HSE06 run on Nb5Ag (Cmmm) finished: calculated bandgap energy = 0.00 eV
HSE06 run on Al4Ga3InSb8 (#160) finished: calculated bandgap energy = 0.86 eV
HSE06+D3(BJ) run on gallium monoselenide (#12) finished: calculated bandgap energy = 1.69 eV [experimental value: GaSe (phase not stated): band gap = 2.0 eV (approximate value)]
DD-PBE0+SOC run on AgLaMoO8W (#82) finished: calculated bandgap energy = 5.03 eV
PBEsol+D3(BJ) run on Ba5Bi2OTe (#123) finished: calculated bandgap energy = 0.39 eV
MN15-L run on InNaSe2 (#164), biaxial ε∥ = -2%, (0001) plane finished: calculated bandgap energy = 1.77 eV
HSE06 run on Ca4F4SSe (#12) finished: calculated bandgap energy = 4.21 eV
mBEEF run on AlHfTi6 (#187) finished: calculated bandgap energy = 0.00 eV
DD-r2SCANH run on ordered AlP0.5As0.5 (#156), [0001] axis strained uniaxially by -1.5% finished: calculated bandgap energy = 2.58 eV
r2SCAN+rVV10 run on Al2CuNiPt2 (#160), [1-100], [11-20] shear strain component = +6.75% finished: calculated bandgap energy = 0.00 eV
HSE06 run on copper aluminum selenide (#84), biaxial ε∥ = +1.5%, (001) plane finished: calculated bandgap energy = 3.80 eV [experimental value: unstrained CuAlSe2 (I-42d): band gap = 2.61 eV (diffuse reflectance)]
HSE03 run on AlCo3Ge2 (#191) finished: calculated bandgap energy = 0.00 eV
GLLB-SC run on I2Sr2Te (#166) finished: calculated bandgap energy = 4.98 eV
HISS run on Se4Sn2Te2Ti (#12), pressure: 1.5 GPa finished: calculated bandgap energy = 0.00 eV
HSE12s run on Ag2Zn (#139), biaxial ε∥ = -1.2%, (100) plane finished: calculated bandgap energy = 0.00 eV
PBEsol run on Ni2PtSi4 (#166) finished: calculated bandgap energy = 0.00 eV
PBEsol run on Au2GaMn (#225), [110] axis strained uniaxially by -1.2% finished: calculated bandgap energy = 0.00 eV
r²SCAN run on AlAs2Ga2InSb2 (#8), [001] axis strained uniaxially by -2% finished: calculated bandgap energy = 0.56 eV
GW (G0W0@r2SCAN) run on calcium dicarbide (#136) finished: calculated bandgap energy = 4.21 eV
mBJ run on O8Sb2ScY (#119) finished: calculated bandgap energy = 4.35 eV
HSE06 run on AlB4N5 (#44), biaxial ε∥ = -1%, (001) plane finished: calculated bandgap energy = 4.60 eV
HSE06 run on barium zinc oxide (#63), biaxial ε∥ = -0.5%, (001) plane finished: calculated bandgap energy = 3.92 eV
r2SCAN-L run on pyrochlore Lu2O7V2 (#227) finished: calculated bandgap energy = 0.00 eV
N12-SX run on AgBSe2 (#9), pressure: 4 GPa finished: calculated bandgap energy = 1.88 eV